[HSE06] MgPbCdCuTe4 [P2/m, no. 10]: computed band gap = 0.00 eV
[HSE06] Ca2SeF2 [P-3m1]: computed band gap = 3.82 eV
[HSEsol+SOC] WMoRuPt [Ama2]: computed band gap = 0.00 eV
[optB88-vdW] Nb2Mo [I4/mmm]: computed band gap = 0.00 eV
[r2SCAN] K2AgNbO4 [I-4, no. 82], keeping the K2NaNbO4 lattice: computed band gap = 2.67 eV
[PBE0] Mg2ZnCdHf2O8 [Imm2, no. 44]: computed band gap = 5.41 eV
[HISS] HfTiGa2 [P4/mmm, no. 123]: computed band gap = 0.00 eV
[HISS] SiN [Pnnm, no. 58]: computed band gap = 3.22 eV
[GW (G0W0@HSE06)] Cu3AgCl4 [I-42m, no. 121], (001) biaxial strain, ε = -0.8%: computed band gap = 2.44 eV
[LDA] Mg2YRu2 [I4/mmm, no. 139]: computed band gap = 0.00 eV
[r2SCANh] Cu2SiS2Te [Imm2, no. 44], under 12 GPa: computed band gap = 1.50 eV
[HSE06] Sr2PtAl [R3m, no. 160], under uniaxial strain of -1% in the [11-20] direction: computed band gap = 0.00 eV
[HSE06+D3(BJ)] Zn6Te5S [Cm]: computed band gap = 1.58 eV
[GW (G0W0@HSE06)] Ag4ICl3 [Pm-3m, no. 221]: computed band gap = 2.37 eV
[HSE06] CuInSe2 [P-4m2], +3% biaxial strain in the (001) plane, other dimensions held: computed band gap = 0.49 eV [expt.: unstrained CuInSe2 (chalcopyrite, I-42d): band gap = 1.05 eV (direct)]
[r2SCAN] RhSn2 [Fm-3m], +2% biaxial strain in the (001) plane: computed band gap = 0.00 eV [expt.: unstrained RhSn2 (C16, I4/mcm): band gap = 0 eV (a metal, no gap)]
[EV93] Pb2Sn2TeS2Se [Cm, no. 8]: computed band gap = 0.57 eV
[r2SCAN] Nb2Tl [I4/mmm, no. 139]: computed band gap = 0.00 eV
[optB88-vdW] Ta4Al [I4/m, no. 87]: computed band gap = 0.00 eV
[HSE06] ZrSeH2 [R3m, no. 160], keeping the ZrSH2 lattice: computed band gap = 0.83 eV
[RS-DDH] NaCdIrH6 [F-43m]: computed band gap = 5.10 eV
[MS1] TiSi3C4 [Pmm2]: computed band gap = 1.60 eV
[HSE06] CsLaO2 [P63/mmc, no. 194]: computed band gap = 4.26 eV
[PBEsol] Si4C3Ge [Pmm2, no. 25], under 6 GPa: computed band gap = 0.00 eV
[PBEsol] MgZnO2 [P-3m1, no. 164], under uniaxial strain of +0.5% in the [0001] direction: computed band gap = 1.85 eV [expt.: Mg0.5Zn0.5O (alloy): band gap = 4.5 eV (film, metastable solid solution)]
[DD-RSH-CAM] MgAl2TiO6 [R3]: computed band gap = 7.31 eV
[HSE06] B4N2PAs [R3m], -1.5% uniaxial strain along [0001]: computed band gap = 0.80 eV
[HSE12s] CdPbF6 [R-3, no. 148]: computed band gap = 4.70 eV
[HSE12] MgIn2ZrN4 [I-42m, no. 121]: computed band gap = 2.80 eV
[HSE06+D3] hexagonal GaTe [P63/mmc]: computed band gap = 0.99 eV [expt.: GaTe (P63/mmc): smallest direct gap = 1.45 eV (film, optical transmission)]
[PBEsol+D3(BJ)] tetragonal GeP [I4mm, no. 107]: computed band gap = 0.00 eV [expt.: GeP (C2/m): band gap = 0.9 eV]
[r2SCAN] BaCu2S2 [P-3m1, no. 164]: computed band gap = 1.14 eV [expt.: BaCu2S2 (phase not stated): band gap = 2.3 eV]